First-principles data

## Sc2GaAlN4 (C2/m, monoclinic)
HSE06 results
computed E_gap: 2.28 eV

## Cu2Se (Pn-3m)
TASK results
computed E_gap: 2.26 eV
experiment: Cu2Se (phase not stated): band gap = 1.2 eV

## SrAu4ZnIn (I-4m2, tetragonal)
HSE06 results
computed E_gap: 0.00 eV

## FrRbAg2Te2 (C2/m)
HSE06 results
computed E_gap: 1.23 eV

## K3InCl6 (R-3, rhombohedral)
HSE06 results
computed E_gap: 5.25 eV

## V5Cr (Cmmm, orthorhombic)
HSE06 results
remark: doubtful: it relaxed to a cell whose proportions differ from the given one's by over 8%
computed E_gap: 0.00 eV

## CaLa2Cu (R-3m)
BLYP results
computed E_gap: 0.00 eV

## Ba2Lu2O5 (P4/mmm, tetragonal), +1.5% biaxial strain parallel to (001)
DSH+SOC results
computed E_gap: 4.69 eV

## SnB2TiSe6 (R-3, rhombohedral)
HISS results
computed E_gap: 1.15 eV

## K2BeO2 (I4/mmm)
BEEF-vdW results
computed E_gap: 2.78 eV

## Co2SbAsS2 (P21, monoclinic), uniaxial strain ∥ [001]: +2%
LDA results
computed E_gap: 0.42 eV

## ordered ZrS0.5Se1.5 (C2/m, monoclinic)
HSE06+D3(BJ) results
computed E_gap: 0.99 eV

## LiO2Cl (Cmcm, orthorhombic), pressure: 2 GPa
DD-r2SCANH results
computed E_gap: 6.72 eV

## SnTiO3 (P21/m, monoclinic), +2.4% biaxial strain parallel to (010)
HSE06 results
computed E_gap: 3.20 eV
experiment: unstrained SnTiO3 (R-3): band gap = 1.82 eV (powder, diffuse reflectance)

## wurtzite CdTe (P63mc)
HSE06 results
computed E_gap: 1.54 eV
experiment: CdTe (P63mc): band gap = 1.47 eV (film, UV-Vis absorption)

## BaHOI (P63mc)
r2SCAN+D3(BJ) results
computed E_gap: 4.49 eV

## Ca3S2Se (P-3m1, trigonal)
HSE06 results
computed E_gap: 3.14 eV

## BAsO4 (F-43m, cubic), cell parameters taken from BNbO4
HSE06 results
computed E_gap: 3.50 eV

## Cd2ZnSeTe2 (I-4m2)
r2SCAN+D3(BJ)-ATM results
computed E_gap: 1.12 eV

## cubic BaZrO3
evGW0@r2SCAN results
computed E_gap: 5.08 eV
experiment: band gap = 5.0 eV (perovskite, powder, optical spectroscopy)

## Ba4ZnCd (P2/m)
HISS results
computed E_gap: 0.00 eV

## Ga2AlN3 (Imm2, orthorhombic), +1% biaxial strain parallel to (001)
vdW-DF-cx results
computed E_gap: 2.53 eV
experiment: Ga2AlN3 (alloy, P63mc): band gap = 4.09 eV (film, photoluminescence peak)

## La2CuZn (Pmm2)
r2SCAN results
computed E_gap: 0.00 eV

## WC-type TaN, (10-10) plane strained biaxially by +1.5%, remaining dimensions unchanged
HSE06 results
computed E_gap: 0.00 eV
experiment: unstrained TaN (ε, hexagonal, P-62m): band gap = 0 eV (a metal, no gap)